Computed values

* BGaTa2 (space group P63/mmc): PBEsol elastic constant C33 293.8 GPa, elastic constant C44 150.4 GPa, VRH Poisson's ratio 0.241, polycrystalline longitudinal elastic wave velocity vl 5.255 km s⁻¹, S-wave velocity of the polycrystalline material 3.071 km s⁻¹, θD from the mean sound velocity 414.5 K
* alpha-magnesium sulfate, at 2.5 GPa: r²SCAN B0 92 GPa [measured: MgSO4 (Cmcm): bulk modulus = 64.11 GPa (neutron powder diffraction to 6.4 GPa at room temperature)]
* Cl2PZn2 (space group C2/m), on the lattice of Hg2PCl2: MS0 theoretical Eg (direct) 2.732 eV
* MgSSeSn (space group C2/m): r²SCAN highest zone-center phonon frequency of the computed cell 341.6 cm^-1
* potassium metaarsenate (space group R-3): PBEsol B0 81 GPa
* C3Ga2ScZr6 (space group C2/m): PBEsol (remark: without LO-TO splitting) highest-frequency Γ mode without LO–TO splitting 598 cm^-1
* AlN7Sc5Y (space group R3m): r²SCANh theoretical Eg (direct) 2.005 eV
* Al5P2AsN2 (space group I-4m2), at 3 GPa: r²SCAN (remark: without LO-TO splitting) highest-frequency Γ mode without LO–TO splitting 624 cm^-1